Calculated properties

crystal  space group  case  observed  method  remark  result
Al2SeS  -  neutral Se vacancy in a sheet, 36-atom cell  -  r2SCAN  doubtful  conduction band minimum below the vacuum level 4.18 eV
orthorhombic GeSi3O8  Cmmm  aluminum incorporated on the silicon sublattice (Al_{Si}) (site 2 of 2), sublattice concentration 1/6  -  PBE  -  a-axis length 6.104 Å; b-axis lattice constant 6.098 Å; lattice parameter c 5.544 Å; average distance from the dopant site to its 6 nearest neighbors 1.886 Å; relative variation of the volume per atom 1.778 %
rhombohedral Cu2InAlO4  R-3m  mercury incorporated on the indium sublattice (Hg_{In}), sublattice concentration 1/4  -  PBEsol  -  ΔE_sub 3.99 eV
Ta6NbSbN8O8  P1  -  -  r2SCAN  -  average distance d_avg from Sb to the 6 nearest atoms 2.036 Å
(11-20)-oriented trigonal In3P2Sb surface  P3m1  6.5 Å slab  -  PBEsol  -  VBM depth below vacuum 5.01 eV
(001)-oriented layered perovskite Sr2VO4 surface  -  12.6 Å slab  -  r2SCAN  -  work function 2.02 eV
monoclinic BiInSe3  C2/m  atomically thin sheet, 2-layer-thick film  -  PBE+D3(BJ)  -  conduction band minimum below the vacuum level 5.13 eV
(11-20)-oriented rhombohedral CoPt2NiSi2 surface  R3m  3.9 Å slab  -  PBE  -  calculated VBM–CBM gap 0.00 eV
tetragonal AgTa2Sb3  P-4m2  -  -  PBE  -  density of states within about 0.4 eV of the Fermi energy 0.487 states/eV per atom
zinc-blende SnGe  -  indium incorporated on the tin sublattice (In_{Sn}), 12.5% In-doped  -  r2SCAN  -  a-axis length 6.125 Å; average distance from the dopant site to its 4 nearest neighbors 2.623 Å; relative variation of the volume per atom -0.091 %
(110)-oriented cubic CsKSe surface  F-43m  14.2 Å slab  -  PBEsol  -  calculated E_g (direct) 1.752 eV
Cd3SSeTe  Cm  (010) surface, 6.5 Å film  -  AM05  -  conduction band minimum below the vacuum level 3.80 eV
(100)-oriented orthorhombic PtPdGeSi surface  Pmn21  3.6 Å slab  -  r2SCAN  -  work function 4.94 eV
tetragonal Cs2TiBrCl5  I4mm  -  -  HSE06+D3(BJ)-ATM  -  calculated VBM–CBM gap 3.06 eV
Ag  -  -  a = 4.08 Å (photographic X-ray diffraction), density 10.5 g/cm³ (pure)  PBEsol  -  a-axis length 4.053 Å; crystallographic density D_x 10.77 g/cm³; mean nearest-neighbor separation 2.866 Å; shortest interatomic distance 2.866 Å
Cu2NiSn  Cmcm  (001) surface, 4.3 Å film  -  PBE  -  γ_surf 0.96 J/m²
hexagonal SiGe  P-6m2  bismuth incorporated on the germanium sublattice (Bi_{Ge}), +0.8% biaxial strain in the (0001) plane, 1/18 doping  -  PBE  -  calculated occupied-unoccupied gap 0.000 eV
β-Mn2V2O7  C2/m  -  band gap 1.75 eV (beta, monoclinic thortveitite-like, powder, UV-vis diffuse reflectance)  r2SCAN  not the ground state  calculated VBM–CBM gap 0.54 eV
monoclinic AlCl3  C2/m  atomically thin sheet, 2-layer-thick film  -  r²SCAN+D4  -  cleaving energy 0.16 J/m²
(010)-oriented monoclinic MoGeSi surface  P21/m  6.8 Å slab  -  PBE  -  work function 4.56 eV
cubic RuCoNiAl  F-43m  -  -  r2SCAN  -  net spin moment 0.69 Bohr magnetons per atom
W2S3Se  Pm  -  -  r²SCAN+D3(BJ)  -  volume 18.6 Å³/atom
cubic Al4As3P  P-43m  -  -  LAK  -  average electron effective mass 0.33 mₑ
(10-10)-oriented trigonal In6P3SbAs2 surface  P31m  19.2 Å slab  -  r²SCAN+rVV10  -  VBM depth below vacuum 5.02 eV
(110)-oriented tetragonal GaAlN2 surface  P4/mmm  4.1 Å slab  -  HSE06@PBE  -  calculated E_g (direct) 3.053 eV
monoclinic MnFe2Pd3Ni6  Pm  -  -  optB88-vdW  -  net spin moment 1.17 Bohr magnetons per atom
(11-20)-oriented trigonal MgGeN2 surface  P3m1  6.4 Å slab  MgGeN2 (Pna21): band gap 4.28 eV (film, optical transmittance)  HSE06  -  calculated VBM–CBM gap 2.24 eV
hexagonal WMoSe4  P-6m2  neutral selenium vacancy (V_{Se}) (next to 3 Mo), (0001) biaxial strain ε = -1.6%, 24-atom cell, relative to the pure elements  -  PBE+D3(BJ)  -  ΔE_f 2.94 eV
Na3ScCl6  P21/c  In substituting for Sc, 1 in 4  -  PBEsol  doubtful: it includes the strain energy of another functional's geometry  ΔE_sub 4.09 eV
rhombohedral Ga2TeSe  R3m  atomically thin sheet, 3-layer-thick film  -  HSE06@PBE  doubtful  VBM depth below vacuum 5.70 eV
tetragonal Pb4SnSe5  I4/mmm  -  -  PBEsol  doubtful: it includes the strain energy of another functional's geometry  E_form -0.52 eV per atom
(100)-oriented monoclinic MgZn4O5 surface  C2/m  4.3 Å slab  -  r²SCAN+D4  -  VBM depth below vacuum 5.03 eV